formula  space group  system  method  bulk modulus [GPa]  observed
ScPdAl  P-62m  -  r2SCAN  116  -
Tb2FeCo2  Immm  -  r2SCAN  94  -
BaAl4  I4/mmm  -  r2SCAN  54  -
Li2CoO2  P-3m1  -  r2SCAN+U  125  -
NiNbO3  P-1  -  r2SCAN+U  190  -
Cs3OsO4  I4/mmm  -  r2SCAN  33  -
Hf2PdSb3  P-4m2  -  PBEsol  115  -
ScInO3  P63cm  -  r2SCAN  172  -
Sr4(CN2)N2  Pnma  -  r2SCAN  51  -
Ga2TeSe2  I41md  -  r2SCAN+rVV10  28  -
L12 TiPd3  Pm-3m  -  r2SCAN  199  -
RuSn2  I4/mcm  -  r2SCAN+rVV10  139  -
Mg5SeS4  C2/m  -  r2SCAN  76  -
PdZn2  Cmm2  -  r2SCAN  138  -
CaPdAu2  P4/mmm  no spin  r2SCAN  100  -
Zr2ZnAl3  P63/mmc  -  r2SCAN+rVV10  121  -
zinc-blende FeN  F-43m  -  PBEsol  299  FeN (P63/mmc): bulk modulus = 185 GPa (single crystal, single-crystal synchrotron XRD in a diamond anvil cell)
TaAu3  P4/nmm  -  r2SCAN  170  -
HgBeTe2  I-42d  -  r2SCAN+rVV10  52  -
Y3MnO7  C2221  -  r2SCAN  155  -
Hf5Zr2N2  C2/m  -  r2SCAN  142  -
Li7W5O16  P1  -  r2SCAN+U+rVV10  99  -
Sc3AgS  Pnma  -  r2SCAN  82  -
LaMnSbO6  P312  -  r2SCAN  152  -